First-principles data

SevenNet-l3i5 (machine-learned potential) gives Cs₂IrF₆ in P3̄m1 a C44 of 3.02 GPa, a ν_VRH of 0.376, a longitudinal sound velocity vl (polycrystalline) of 2.076 km/s, a transverse sound velocity vt of the polycrystalline aggregate of 0.927 km/s and a Debye temperature from elastic constants of 114.7 K. DFT-r2SCAN gives SrMnTeO₆ in P312 a hole eff. mass (directional harmonic avg.) of 2.807 m0, a Hill-averaged shear modulus GH of 53.67 GPa, a Young's modulus (Voigt–Reuss–Hill average) of 138.5 GPa, a C11 of 244.7 GPa, a C12 of 105.8 GPa and a C13 of 59.17 GPa. mBJ gives Li5HF4 in R-3m (+3% biaxial strain in the (0001) plane) a calculated Eg^dir of 9.163 eV. DFT (LDA) predicts that Pb₂FeTaO₆ in P4/mmm (remark: not the ground state) has a total magnetic moment per atom of 0.28 Bohr magnetons per atom. DFT-PBEsol predicts that 51R-SiC (+2.4% uniaxial strain along [0001]) has an atomic volume of 10.6 Å^3/atom. In experiments on unstrained SiC (51-layer polytype, R3m), the volume is 10.34 Å³/atom (diffraction). DFT-r2SCAN predicts that La₃CoAlS₇ in P6₃ (no spin) has a lattice parameter a of 10.09 angstrom, a lattice parameter c of 6.095 angstrom, a crystal density of 4.496 g/cm³ and a mean NN distance of 2.444 angstrom. r2SCAN+D3(BJ)-ATM gives MgVO₃ in R3̄ (spins ferromagnetic) a maximum local spin moment of 0.829 μB. DFT-r2SCAN predicts that Ni7Ge in Fm-3m has a lattice parameter a of 7.021 angstrom, a crystal density of 9.281 g/cm³ and a mean NN distance of 2.482 angstrom. HSE06+D3 predicts that CO2 in Pa-3 (at 8 GPa) has a lattice parameter a of 5.050 angstrom, a crystal density of 2.269 g/cm³, a mean NN distance of 1.157 angstrom, a shortest C nearest-neighbour distance of 1.157 angstrom, a distance from C to its farthest first-shell neighbor of 1.157 angstrom and a ΔV/V0 of -29.10 %. In experiments on CO2 (cubic, Pa-3) at ambient pressure, a = 5.641 Å. In experiments on CO2 (solid, Pa-3) at ambient pressure, the density is 1.562 g/cm³ (194.65 K, dry ice). DFT-PBEsol predicts that La₂W in I4/mmm has a DOS within ~0.2 eV of EF of 1.155 states/eV per atom, an average band velocity magnitude at EF of 3.420 10⁵ m/s, a Hill-averaged shear modulus GH of 7.52 GPa, a Young's modulus (Voigt–Reuss–Hill average) of 20.97 GPa, a C11 of 74.01 GPa and a C12 of 34.68 GPa. OFR2 gives PbMoF6 in Fm-3m (remark: doubtful: it includes the strain energy of another functional's geometry) an energy per atom referenced to the R3̄m structure of 22.19 meV atom⁻¹. EAM (force field) gives Pt₂Cu₃Al₂ in R3m (remark: doubtful: it relaxed to a cell whose proportions differ from the given one's by over 8%) a C44 of 33.70 GPa, a ν_VRH of 0.362, a longitudinal sound velocity vl (polycrystalline) of 4.100 km/s, a transverse sound velocity vt of the polycrystalline aggregate of 1.907 km/s and a Debye temperature from elastic constants of 267.0 K. DFT-PBEsol predicts that Ni₃Co₄Al in P4/mmm has a total magnetic moment per atom of 0.92 Bohr magnetons per atom. rMS-RPBEl predicts that ScMnNi4 in F-43m has an atomic volume of 12.8 Å^3/atom. PET-OMat-S (machine-learned potential) gives Pb₃Zn₂Se₂Te₃ in R3m an E_f of -0.37 eV per atom. rigid-ion Morse (force field) predicts that pseudobrookite-type Sc₂TiO₅ (+2.4% biaxial strain in the (001) plane) has an atomic volume of 13.1 Å^3/atom. HISS gives Pb₄Sn₂Se₅Te in P3m1 (+3.6% shear strain between [1-100] and [11-20]) a calculated VBM–CBM gap of 0.19 eV. MACE-MPA-0 (machine-learned potential) predicts that Sc₆ZrTiO₂ in Cm (on the lattice of Sc6HfZrO2) has a compression modulus of 83 GPa. HSE06+D3(BJ) gives Al₂SeS in P2₁/m a calculated VBM–CBM gap of 2.02 eV. DFT-PBEsol gives RuCo6 in C2/m (+1% biaxial strain in the (100) plane) (remark: doubtful) a total magnetic moment per atom of 1.34 Bohr magnetons per atom. DFT-HSE06 predicts that VMoNi8 in P4/m (-1.6% uniaxial strain along [100]) has a DOS within ~0.2 eV of EF of 0.596 states/eV per atom, an energy difference ΔE with respect to the unstrained lattice of 1.509 meV atom⁻¹ and a uniaxial stress (tension positive) of -2.598 GPa. DFT-r2SCAN predicts that Ca₃MnBi₂O₉ in P3̄m1 has an atomic volume of 13.8 Å^3/atom. PET-OMat-S (machine-learned potential) gives Ba₂RuAu in R3m an atomic volume of 40.1 Å^3/atom. DFT-PBEsol predicts that Ca₄MgTe₅ in R3̄m (at 3 GPa) has a conduction-band effective mass of 0.34 m0. WC predicts that Pd₁₂AuPb₃ in P4/mmm (remark: doubtful: it includes the strain energy of another functional's geometry) has an E_f of -0.22 eV per atom. AM05 gives InBi2Te4 in Pbam a calculated VBM–CBM gap of 0.00 eV. DFT-r2SCAN predicts that Co₂RuNiCu₃ in Fmm2 (I4mm order with 40% unlike pairs) (remark: doubtful) has an atomic volume of 11.6 Å^3/atom. rVV10 predicts that MnH₂ in I4/mmm (at 10 GPa) (remark: not the ground state) has a total magnetic moment per atom of 0.00 Bohr magnetons per atom. PET-OMat-S (machine-learned potential) predicts that WRh₂Al in P4/mmm has a lowest optical-branch frequency at the BZ center (negative for an imaginary mode) of 138.8 cm^-1. SG4 gives LaBi2 in Pnma a DOS within ~0.4 eV of EF of 0.512 states/eV per atom. r2SCAN+SOC gives CaAl₂Sb in P4/mmm (on the lattice of CaIn2Sb) (remark: doubtful) an average band velocity magnitude at EF of 7.346 10⁵ m/s. DFT-PBEsol gives Sr₂LaTaO₆ in R3̄ a static dielectric constant ε0 of 41.6. Experiment gives Sr(La0.5Ta0.5)O3 (alloy, P21/c) a static permittivity of 27.1 (ceramic, at 8.4 GHz).